cubic CdY [Pm-3m, #221] | DFT-PBEsol | ν_VRH 0.301 | polycrystalline longitudinal elastic wave velocity vl 3.942 km/s | S-wave velocity of the polycrystalline material 2.103 km/s | Debye temperature from elastic wave velocities 239.0 K
tetragonal Al₂GaBN₄ [I-42m, #121], -0.8% isotropic strain within the (100) plane | DFT-PBEsol | ν_VRH 0.244 | polycrystalline longitudinal elastic wave velocity vl 10.10 km/s | S-wave velocity of the polycrystalline material 5.878 km/s | Debye temperature from elastic wave velocities 923.8 K
cubic BeTe [F-43m, #216] | DFT-PBEsol | ν_VRH 0.225 | polycrystalline longitudinal elastic wave velocity vl 4.724 km/s | S-wave velocity of the polycrystalline material 2.816 km/s | Debye temperature from elastic wave velocities 330.7 K
YP [Fm-3m] | DFT-PBEsol | ν_VRH 0.221 | polycrystalline longitudinal elastic wave velocity vl 6.215 km/s | S-wave velocity of the polycrystalline material 3.719 km/s | Debye temperature from elastic wave velocities 437.4 K
zinc-blende BeS | DFT (r2SCAN) | ν_VRH 0.210 | polycrystalline longitudinal elastic wave velocity vl 8.930 km/s | S-wave velocity of the polycrystalline material 5.412 km/s | Debye temperature from elastic wave velocities 730.8 K
orthorhombic TiWCSi [Pmm2, #25] | DFT-PBEsol | ν_VRH 0.338 | polycrystalline longitudinal elastic wave velocity vl 5.979 km/s | S-wave velocity of the polycrystalline material 2.955 km/s | Debye temperature from elastic wave velocities 420.0 K
orthorhombic AlInPAs [Pmm2, #25], -1% isotropic strain within the (001) plane | DFT-PBEsol | ν_VRH 0.293 | polycrystalline longitudinal elastic wave velocity vl 5.258 km/s | S-wave velocity of the polycrystalline material 2.843 km/s | Debye temperature from elastic wave velocities 328.5 K
rock-salt LiBr [Fm-3m] | DFT-PBE | ν_VRH 0.241 | polycrystalline longitudinal elastic wave velocity vl 3.723 km/s | S-wave velocity of the polycrystalline material 2.175 km/s | Debye temperature from elastic wave velocities 260.9 K; vs lab value: Poisson's ratio = 0.256 (298 K, isotropic value quoted from compiled elastic data), longitudinal speed of sound = 3.621 km/s (isotropic speed), transverse speed of sound = 2.072 km/s (NaCl structure, polycrystal, derived from elastic constants and density, VRH average), Debye temperature = 246.8 K (rock salt, from elastic constants)